First-principles data

AgIn2Li (space group F-43m) was studied in PET-MAD-S 1.6 (machine-learned potential), where its elastic stiffness constant C11 equals 37.89 GPa, its elastic stiffness constant C12 equals 52.03 GPa and its elastic stiffness constant C44 equals 15.52 GPa.
Ga4SSeTe2 (space group P3m1) (-0.8% strain applied along the [11-20] axis) was studied in PBE+D3(BJ), where its strain energy equals 0.438 meV per atom and its uniaxial stress σ (positive in tension) equals -0.599 GPa.
C2Si9Sn (space group Cm) (-2% strain applied along the [010] axis) was studied in PET-OMat-S (machine-learned potential), where its V/N equals 17.3 Å³ per atom.
Within rigid-ion Morse (force field), zinc tin trioxide (space group C2/m) is found to have a V/N of 12.1 Å³ per atom.
KYS2 (space group R-3m) was studied in GGA-PBE, where its a-axis length equals 4.053 angstrom, its unit-cell parameter c equals 22.08 angstrom, its ρ equals 3.047 g/cm3, its average distance from each atom to its closest neighbor equals 2.880 angstrom, its shortest S–X distance (X in the first shell) equals 2.771 angstrom and its longest S bond length in the first coordination shell equals 2.771 angstrom. Measurements on it find a = 4.022 Å (X-ray diffraction).
Within r²SCAN, Al2InSb3 (space group P1) (+1.5% strain applied along the [001] axis) is found to have a V/N of 31.5 Å³ per atom.
A sheet of Ga6Se5S was studied in DFT-LDA, where its calculated band-gap energy equals 2.27 eV.
NiAl2 (space group P-3m1) was studied in r²SCAN, where its V/N equals 13.4 Å³ per atom.
AlAs3In2 (space group I-4m2) (-3% [110] uniaxial strain, lateral dimensions fixed) was studied in r²SCAN, where its strain energy equals 7.154 meV per atom and its uniaxial stress σ (positive in tension) equals -2.894 GPa.
NaSn3 (space group Pm-3m) was studied in AM05, where its longitudinal sound velocity vl (polycrystalline) equals 3.022 km/s, its shear sound speed (polycrystalline) equals 1.403 km/s and its elastic Debye temperature θD equals 158.8 K.
Cu5NiSn2 (space group Amm2) (biaxially strained by -3% in the (010) plane) was studied in WC, where its calculated band-gap energy equals 0.00 eV.
Within r2SCAN+D3(BJ), GaB3N4 (space group C2/m) is found to have an average distance from the Ga site to its 3 nearest neighbors of 1.781 angstrom.
TaVNb2O10 (space group P1) was studied in GGA-PBE, where its a-axis length equals 5.510 angstrom, its lattice parameter b equals 5.511 angstrom, its unit-cell parameter c equals 6.646 angstrom, its ρ equals 4.964 g/cm3, its average distance from each atom to its closest neighbor equals 1.817 angstrom and its shortest Nb–X distance (X in the first shell) equals 1.782 angstrom.
Co6GeSi5 (space group Pmm2) was studied in GGA-PBE, where its N(E) within ~0.4 eV of EF equals 0.688 states/eV per atom, its near-EF spin polarization equals -2.94 % and its highest spin magnetic moment among all atomic sites equals 0.404 μ_B.
Within BLYP, AlGaInO6Sc (space group Cm) is found to have a harmonic average of the effective mass of holes over crystal directions of 2.857 mₑ.
Within GGA-PBE, tetragonal strontium hafnium oxide is found to have an E_form of -3.32 eV atom⁻¹. Experimentally, SrHfO3 (Pnma) has a formation enthalpy of -426.26 kcal/mol (298 K).
Within PET-OMAD-S+D3(BJ) (machine-learned potential), Cd3Hg3Mg2S8 (space group P222) is found to have a V/N of 23.6 Å³ per atom.
CeLaZn4 (space group Imm2) was studied in GGA-PBEsol, where its highest spin magnetic moment among all atomic sites equals 0.329 μ_B.
Within rev-vdW-DF2, half-Heusler titanium cobalt antimonide is found to have a V/N of 17.1 Å³ per atom.
PbS2Sb2Te2 (space group R-3m) was studied in rVV10, where its ρ equals 6.090 g/cm3, its average distance from each atom to its closest neighbor equals 3.002 angstrom, its a-axis length equals 4.248 angstrom, its unit-cell parameter c equals 40.30 angstrom and its average distance from the Sb site to its 6 nearest neighbors equals 3.006 angstrom.
SiSn (space group Fm-3m) was studied in DFT-LDA, where its N(E) within ~0.2 eV of EF equals 0.494 states/eV per atom, its average band velocity magnitude at EF equals 13.34 10⁵ m/s and its energy relative to the Pmm2 phase equals 201.1 meV per atom.
löllingite-type ruthenium diarsenide (biaxially strained by +0.8% in the (001) plane) was studied in MS2, where its V/N equals 16.7 Å³ per atom. Experiment gives unstrained RuAs2 (Pnnm) a volume of 16.61 Å³/atom (diffraction).
Within HSE06@PBE, Al7InN8 (space group P4/mmm) is found to have a calculated band-gap energy of 3.59 eV.
NaLiTaNbO6 (space group R3) was studied in DFT-LDA, where its elastic Debye temperature θD equals 525.8 K.
Within MACE-MPA-0 (machine-learned potential), NiPt (space group Pm-3m) (remark: doubtful: the cell is unstable against strain in DFT) is found to have an elastic stiffness constant C11 of 157.3 GPa, an elastic stiffness constant C12 of 239.0 GPa and an elastic stiffness constant C44 of 113.8 GPa.
Within r²SCAN, PtLiSi (space group F-43m) is found to have a ρ of 8.301 g/cm3, an average distance from each atom to its closest neighbor of 2.463 angstrom, an a-axis length of 5.689 angstrom and an average distance from the Li site to its 4 nearest neighbors of 2.463 angstrom.
Within GGA-PBE, AlGaSb2 (space group P3m1) is found to have a V/N of 30.1 Å³ per atom.
B3Pt4 (space group C2/c) was studied in GGA-PBEsol, where its V/N equals 11.9 Å³ per atom.
Within DFT-LDA, indium monophosphide (space group P4/nmm) (remark: doubtful) is found to have a density of states at the Fermi level of 0.256 states/eV per atom and an average band velocity magnitude at EF of 3.801 10⁵ m/s.
Within GGA-PBEsol, AsBaNi2P (space group I4mm) (biaxially strained by +0.5% in the (001) plane) is found to have a perpendicular strain ε⊥ along the (001) normal of -0.667 %.
Within PET-OMAD-S (machine-learned potential), C2SiTa (space group P3m1) is found to have a min. optical phonon freq. at Γ (imag. as negative) of 46.44 1/cm.
Within MACE-MPA-0 (machine-learned potential), O6Si2Ti (space group I4/mmm) is found to have an E_form of -2.16 eV atom⁻¹.